DFT results

compound; symmetry; case; method; remark; result; observed
Mn₅O₈; #12; -3.6% uniaxial strain along [010]; DFT-PBEsol; doubtful: this method may have relaxed the cell to another structure than the given one; volume 9.8 Å³ per atom; unstrained Mn5O8 (C2/m): volume 10.42 Å³/atom (diffraction)
TiZr2S6; Immm; -; MACE-MPA-0 (machine-learned potential); doubtful: it relaxed to a cell whose proportions differ from the given one's by over 8%; volume 19.4 Å³ per atom; -
Mn₂Fe₃Co₃; #25; +2.4% uniaxial strain along [100]; DFT-PBE; doubtful; net magnetic moment 0.36 μB per atom; -
octalithium stannate (Li₈SnO₆); #148; +2% biaxial strain in the (10-10) plane, other dimensions held; PET-OMat-S (machine-learned potential); -; "energy relative to the unstrained cell 4.780 meV/atom; mean in-plane stress, positive in tension 4.053 GPa"; -